Compound  Symmetry  Method  Volume [Å³/atom]  expt.
KLiSe  P4/nmm  DFT-r2SCAN  24.4  volume 24.62 Å³/atom (diffraction)
Gd$_{2}$GeO$_{5}$  C2/c  DFT-r2SCAN  14.6  -
beta-beryllium iodide  -  r²SCAN+rVV10  33.0  volume 33.01 Å³/atom (diffraction)
barium neodymium niobate  C2/m  DFT-r2SCAN  15.9  volume 15.69 Å³/atom (diffraction)
sodium triniobate  Ibam  DFT-r2SCAN  11.2  volume 11.08 Å³/atom (diffraction)
Pt$_{2}$Te$_{3}$  R$\bar{3}$m  r²SCAN+rVV10  24.0  volume 23.54 Å³/atom (diffraction)
YCuSeS  P3m1  DFT-r2SCAN  21.8  -
Ruddlesden-Popper La$_{2}$CoO$_{4}$  I4/mmm  r²SCAN+U  13.7  La2CoO4 (Cmce): volume 13.50 Å³/atom (diffraction)
Zn2VO3(PO4)  Cm  DFT-r2SCAN  11.3  -
dhcp praseodymium  P6$_{3}$/mmc  DFT-r2SCAN  36.7  volume 34.56 Å³/atom (diffraction)
12R-Cs$_{2}$NaAlF$_{6}$  -  DFT-r2SCAN  16.3  volume 16.42 Å³/atom (diffraction)
Nd$_{3}$MnGaS$_{7}$  P6$_{3}$  DFT-r2SCAN  22.3  -
NaSnN  P6$_{3}$mc  r²SCAN+rVV10  17.2  volume 17.44 Å³/atom (220 K, diffraction)
indium arsenate  Pnma  DFT-r2SCAN  13.4  -
Ca$_{2}$CuO$_{2}$Br$_{2}$  I4/mmm  r²SCAN+rVV10  18.2  volume 18.52 Å³/atom (diffraction)
Sr(PF$_{6}$)F  P$\bar{1}$  DFT-r2SCAN  13.0  -